DFT results

| Crystal | Symmetry | experiment | Method | Atomic volume [Å³ per atom] |
|---|---|---|---|---|
| Lu3Cu3Sb4 | #220 | - | r2SCAN+rVV10 | 21 |
| AlSiSe | R-3m | - | r2SCAN+rVV10 | 23 |
| LiPtGa | P63/mmc | - | r²SCAN | 15 |
| La2ScGaO6 | #14 | - | HSE06 | 13 |
| Tc2Se3S | #2 | - | r2SCAN+rVV10 | 20 |
| TiNb4O5 | #166 | - | PBEsol | 12 |
| La7Mo7O30 | R-3 | - | r2SCAN+U | 13 |
| Fe7Ga5Al19 | #146 | - | r²SCAN | 14 |
| 1T-TiSe2 | P-3m1 | volume 21.60 Å³/atom (diffraction) | r2SCAN+D4 | 22 |
| BaMg2Cd4 | #139 | - | r²SCAN | 25 |
| Li3CaSbO5 | #2 | - | r²SCAN | 11 |
| TaAsS | Immm | - | r2SCAN+rVV10 | 17 |
| AgInGaAsS2 | #44 | - | HSE06 | 24 |
| K6O | #139 | - | r²SCAN | 54 |
| garnet-type Li3La3Te2O12 | - | - | HSE06 | 13 |
| Hf3Be3C5 | R3m | - | r²SCAN | 11 |
| Ba5AgBi3 | #193 | - | r2SCAN+rVV10 | 40 |
| Lu5RhAu9 | #107 | - | r²SCAN | 20 |
| BaSrZr2SeS5 | #11 | - | r2SCANh | 24 |
| Zr2Ti2Mo | R-3m | - | r²SCAN | 19 |
| Y2VO5 | #15 | - | r2SCAN+U | 14 |
| NbReS4 | #51 | - | HSE06+D3 | 17 |
| HfNb4O8 | #64 | - | HSE06 | 12 |
| Hf2BeAs2 | #194 | - | r²SCAN | 17 |